DFT results

When trigonal Ru₁₆N in P3̄m1 (no spin) is calculated with r2SCAN meta-GGA, the mean atomic volume is 13.2 A^3/atom.

When Ba2Zn3Ga5 in P-4m2 is calculated with r2SCAN+rVV10, the mean atomic volume is 21.6 A^3/atom.

We ran r2SCAN meta-GGA on monoclinic AuScW₂O₈ in P2/c and found that its mean atomic volume is 12.3 A^3/atom.

We ran r2SCAN meta-GGA on orthorhombic Y₂Ir₂Ga in Immm and found that its mean atomic volume is 20.1 A^3/atom.

When tetragonal Ag₂InBS₄ in I4̄ is calculated with HSE06 hybrid DFT, the mean atomic volume is 20.3 A^3/atom.

We ran r2SCAN meta-GGA on hexagonal Y₃Pt₂In₃ in P6̄2m and found that its mean atomic volume is 23.3 A^3/atom.

We ran r2SCANh on ZnInAlO4 in Cmcm and found that its mean atomic volume is 11.4 A^3/atom.

We ran r2SCAN meta-GGA on cubic Cd₃Zn₁₂MnSe₁₆ in I4̄3m and found that its mean atomic volume is 23.9 A^3/atom.

When hexagonal Ti₅Ga₃ in P6₃/mcm is calculated with r2SCAN+rVV10, the mean atomic volume is 16.3 A^3/atom. As measured, it has a volume of 16.55 Å³/atom (diffraction).

We ran r2SCANh on Zn7Pt(O2)8 in R-3 and found that its mean atomic volume is 9.8 A^3/atom.

When CaCu2O2 in I41/amd is calculated with r2SCAN meta-GGA, the mean atomic volume is 13.1 A^3/atom.

We ran r2SCAN+rVV10 on trigonal BaAg₂S₂ in P3̄m1 (no spin) and found that its mean atomic volume is 23.6 A^3/atom. Measurements on BaAg2S2 (P-3m1) find a volume of 23.97 Å³/atom (diffraction).

We ran HSE06 hybrid DFT on monoclinic Ag₂MgGeO₄ in Pc and found that its mean atomic volume is 14.0 A^3/atom.

When rhombohedral Li₃Y₅S₈ in R3̄m is calculated with r2SCAN+rVV10, the mean atomic volume is 20.2 A^3/atom.

We ran r2SCAN+rVV10 on triclinic VSb₃C₈N₈H₂₀F₂₄ in P1 and found that its mean atomic volume is 10.4 A^3/atom.

When rhombohedral Hf₄ZnN₂ in R3̄m is calculated with r2SCAN+rVV10, the mean atomic volume is 15.3 A^3/atom.

We ran r2SCAN meta-GGA on triclinic PtZr₇O₁₆ in P1 and found that its mean atomic volume is 11.8 A^3/atom.

We ran r2SCAN meta-GGA on monoclinic ordered Ba₀.₅Ca₁.₅PbO₄ in Pm and found that its mean atomic volume is 14.8 A^3/atom.

We ran r2SCAN meta-GGA on rhombohedral Sc₂Hf₃N₄ in R3̄m and found that its mean atomic volume is 12.8 A^3/atom.

We ran r2SCAN meta-GGA on cubic LiPdPt₆ in Fm3̄m and found that its mean atomic volume is 14.7 A^3/atom.

When orthorhombic potassium thiocyanate (KSCN) in Pnma is calculated with r2SCAN meta-GGA, the mean atomic volume is 25.7 A^3/atom. Measurements on KSCN (Pbcm) find a volume of 20.93 Å³/atom (diffraction).

We ran r2SCAN meta-GGA on tetragonal Ag₂MgSnS₄ in P4̄2m and found that its mean atomic volume is 23.9 A^3/atom.

When AlB2-type thorium disilicide is calculated with r2SCAN meta-GGA, the mean atomic volume is 20.4 A^3/atom. In experiments on it, the volume is 20.38 Å³/atom (diffraction).

We ran HSEsol on orthorhombic K₂NaInAs₂ in Ibam and found that its mean atomic volume is 28.6 A^3/atom. Experimentally, it has a volume of 29.26 Å³/atom (diffraction).